Simulation summary

Q: What does MS2 give for MoW5N6 in P-6m2?
A: The mean density of states in a window of roughly ±0.4 eV centred on E_F is 0.512 states/eV per atom.

Task: estimate the DFT-LDA result for NbRuBa2O6 in P4/mmm (-1.5% biaxial strain in the (110) plane) (remark: doubtful).
Answer: atomic volume 12.5 Å³/atom

Q: What does HSE06@PBE give for HfGe2Si3N8 in C2?
A: The calculated VBM–CBM gap is 3.33 eV.

Task: estimate the r2SCAN meta-GGA result for AgCuAu2Sn2 in Immm (+1.5% uniaxial strain along [001]).
Answer: mean density of states in a window of roughly ±0.2 eV centred on E_F 0.340 states/eV per atom

Q: What does DFT (PBEsol) give for NbP in Pnma (+3.6% biaxial strain in the (100) plane, other dimensions held)?
A: The mean nearest-neighbour distance is 2.513 Å, the shortest center-to-vertex distance in the Nb coordination polyhedron is 2.513 Å and the longest Nb–X distance (X = first-shell neighbor) is 2.782 Å.

Task: estimate the PBEsol+D3(BJ) result for GaInCu2O4 in P2/m (-2% uniaxial strain along [100]) (remark: doubtful).
Answer: hole effective mass (harmonic mean over directions) 1.057 m₀

Task: estimate the DFT (PBE) result for Nb2TaC3 in P-3m1.
Answer: atomic volume 11.2 Å³/atom

Q: What does PET-OMAD-S+D3(BJ) (machine-learned potential) give for AuLiI4 in P2_1/c (+0.5% biaxial strain in the (001) plane)?
A: The total energy per atom referenced to zero strain is 0.179 meV per atom and the average in-plane stress (tensile positive) is 0.189 GPa.

Q: What does PET-OMat-S (machine-learned potential) give for HgNa4Sb2 in R-3m?
A: The atomic volume is 34.6 Å³/atom.

Q: What does DFT (PBEsol) give for Ruddlesden-Popper ZrSr2O4 in I4/mmm (-4.5% biaxial strain in the (001) plane, other dimensions held) (remark: doubtful)?
A: The conduction-band effective mass is 0.47 m₀.

As measured, MgAu (Pm-3m) has a volume of 17.31 Å³/atom (diffraction).
Task: estimate the r2SCAN meta-GGA result for B2 MgAu in Pm-3m.
Answer: atomic volume 17.4 Å³/atom

Q: What does DFT (PBE) give for ordered Sn0.2Si0.8C in I-4m2?
A: The Hill shear modulus is 153.9 GPa, the E_VRH is 364.2 GPa, the C11 is 433.8 GPa, the C12 is 24.12 GPa and the C13 is 118.9 GPa.